Calculated properties

| Formula | Space group | System | Functional | Mean atomic volume [Å^3/atom] | lab value |
|---|---|---|---|---|---|
| Cu1 Rb1 Se1 | P6_3/mmc | - | PBEsol | 25 | - |
| Sc4RhCu2In | R-3m | at 16 GPa | r2SCAN | 16 | - |
| Pb2BeSTe2 | I4/mmm | at 4.5 GPa | r2SCAN | 27 | - |
| HfSSe | P63mc | -0.75% uniaxial strain along [1-100] | r2SCAN+rVV10 | 24 | - |
| ErZrCo2 | Fm-3m | - | PBEsol | 16 | - |
| Gd1 In3 Pd2 | P6/mmm | - | mBEEF | 21 | - |
| MgTe | Fm-3m | - | rev-vdW-DF2 | 26 | MgTe (P63mc): volume 32.42 Å³/atom (diffraction) |
| Al2 Ni1 Rh1 | Fm-3m | - | HSE06 | 13 | - |
| Al2 Mo1 Rh3 | P4/mmm | under uniaxial strain of +0.75% in the [001] direction | HSE06 | 13 | - |
| As1 B2 Ga2 N3 | Imm2 | - | r2SCAN+rVV10 | 12 | - |
| Ir3 Pt4 W1 | I4/mmm | - | PET-OMat-S (machine-learned potential) | 15 | - |
| In3Al2N4As | Imm2 | - | PET-MAD-S 1.6 (machine-learned potential) | 15 | - |
| Mn1 Ru3 Ta2 | P4/mmm | - | PET-OMat-S (machine-learned potential) | 15 | - |
| vacancy-ordered double perovskite Cs2TeBr6 | Fm-3m | - | PET-MAD-S 1.6 (machine-learned potential) | 37 | volume 35.85 Å³/atom (diffraction) |
| Ba1 Pd2 Sb2 | I4/mmm | - | PBEsol | 24 | - |
| CdZn4Se3Te2 | Cm | - | SevenNet-0 (machine-learned potential) | 27 | - |
| Br6 Tl2 W1 | Fm-3m | biaxial ε∥ = -1%, (111) plane | r2SCAN+SOC | 30 | - |
| Bi3 Li1 Na2 S8 Zr1 | C2/m | - | HSE06 | 24 | - |
| CsCl-type CoSi | Pm-3m | -1.5% biaxial strain in the (001) plane | r2SCAN | 10 | - |
| Al1 In1 Se3 | Cmc2_1 | - | r2SCAN+D3(BJ) | 26 | - |
| Au6 Bi3 Sb1 Sn2 | Amm2 | under uniaxial strain of +0.8% in the [001] direction | PET-MAD-S 1.6 (machine-learned potential) | 25 | - |
| Cr3Si-type Nb3Si | - | biaxial ε∥ = -1.2%, (111) plane | LDA | 16 | unstrained Nb3Si (Pm-3m): volume 18.79 Å³/atom (diffraction) |
| C7H4NiO2S7 | C2/c | - | vdW-DF-cx | 14 | volume 15.38 Å³/atom (diffraction) |
| Ru1 Sb1 | Pnma | - | vdW-DF2 | 21 | volume 18.15 Å³/atom (diffraction) |
| As3 Cs2 Mg2 P3 Zn6 | C2 | ordering with C2 symmetry, 73% of pairs unlike | r2SCAN | 23 | - |
| chalcopyrite CuAlTe2 | - | - | HSE06 | 28 | - |
| Bi2 O6 W1 | Aea2 | biaxial ε∥ = -2%, (100) plane | PBEsol | 13 | unstrained Bi2 O6 W1 (Pca21): volume 13.53 Å³/atom (296 K, diffraction) |
| Bi2 Ca1 O6 Zr1 | P-6m2 | - | SevenNet-l3i5 (machine-learned potential) | 16 | - |
| Ta2NbW8 | C2/m | - | MACE-MPA-0 (machine-learned potential) | 17 | - |
| BaSrAu3 | Amm2 | at 4 GPa | PBEsol | 26 | - |
| β1-K2UF6 | - | - | BEEF-vdW | 16 | volume 15.49 Å³/atom (diffraction) |
| S1 Se5 Sn7 Te1 | R3m | - | PET-OMAD-S (machine-learned potential) | 27 | - |